First-principles data

DFT-HSE06 run on triclinic LiCuAl2Ge4N8 (space group P1) finished: calculated E_g = 2.73 eV
r2SCAN+rVV10 run on BaLa7As6SeS (space group Pmmm) finished: calculated E_g = 0.00 eV
DFT-HSE06 run on trigonal Zn3BeTe4 (space group P3m1) finished: calculated E_g = 2.58 eV
DFT-HSE06 run on raspite (PbWO4) (space group P21/c) finished: calculated E_g = 3.93 eV [lab value: optical gap 3.75 eV (6 K, exciton band from reflectance with Kramers-Kronig analysis)]
DFT-r2SCAN run on triclinic Si39BC39As (space group P1) finished: calculated E_g = 2.30 eV
DFT-HSE06 run on rhombohedral Tl6WO12 (space group R-3) finished: calculated E_g = 1.36 eV
DFT-HSE06 run on triclinic Zn15Hf16RuO48 (space group P1) finished: calculated E_g = 3.38 eV
DFT-HSE06 run on hexagonal BeSe (space group P63/mmc) finished: calculated E_g = 1.04 eV [lab value: BeSe (F-43m): band gap 4.0 eV]
DFT-HSE06 run on Cu2CdGeTe2Se2 (space group C2) finished: calculated E_g = 0.79 eV
DFT-HSE06 run on triclinic Bi8Ge6O23(O2) (space group P1) finished: calculated E_g = 4.61 eV
DFT-HSE06 run on trigonal AgSbTeO6 (space group P312) finished: calculated E_g = 1.89 eV
DFT-HSE06 run on tetragonal Lu3MgAs3Te (space group P4/nmm) finished: calculated E_g = 0.00 eV